First-principles data

| formula | experiment | functional | atomic volume [A^3/atom] |
|---|---|---|---|
| L12 Zn3Ti | volume = 15.20 Å³/atom (diffraction) | r²SCAN | 15 |